First-principles data

PBEsol run on L12 VRh3, [001] axis strained uniaxially by -1.2% finished: lowest optical phonon frequency at Γ (imaginary shown as negative) = 133.8 cm^-1
r2SCAN+rVV10 run on Pb2P2Te5 (space group P-3m1) finished: E_f = -0.04 eV atom⁻¹
LDA run on FeB-type TiSi (space group Pnma), +0.5% biaxial strain in the (001) plane finished: computed E_g = 0.00 eV; vs experiment: unstrained TiSi (Pnma): band gap 0 eV (metallic, no gap)
r²SCAN run on Ca1 Si2 Sr1 Zn2 (space group P-3m1, No. 164) finished: cell volume per atom = 22.4 Å³/atom
MS-B86bl run on Ga1 Se2 Y3 (space group Immm, No. 71), (001) plane strained biaxially by -1% finished: density of states within about 0.2 eV of the Fermi energy = 0.206 states/eV per atom
r2SCAN-L run on Pt2 Y3 Zn1 (space group P4/mmm, No. 123) finished: density of states within about 0.2 eV of the Fermi energy = 0.591 states/eV per atom
DD-RSH-CAM run on Ge1 O8 Sn1 Zr2 (space group I-4, No. 82) finished: computed E_g = 6.62 eV
DD-RSH-CAM run on Ba1 Mg1 O1 S1 (space group P63mc, No. 186) finished: computed E_g = 5.76 eV
PET-OMAD-S (machine-learned potential) run on diplatinum silicide (space group I4/mmm, No. 139) (remark: doubtful) finished: cell volume per atom = 15.2 Å³/atom; vs experiment: volume 15.49 Å³/atom (diffraction)
r²SCAN run on Be1 Cu2 Sn1 Te4 (space group I-4, No. 82) finished: cell volume per atom = 27.1 Å³/atom
rVV10 run on germanium telluride (space group Cmcm, No. 63) finished: computed E_g = 0.00 eV; vs experiment: GeTe (R3m): optical gap 0.5 eV
PBEsol run on Ca2 Cu1 Si1 (space group Amm2, No. 38), constrained to the Ca2IrSi lattice finished: ρ(300 K) = 42.9 micro-ohm cm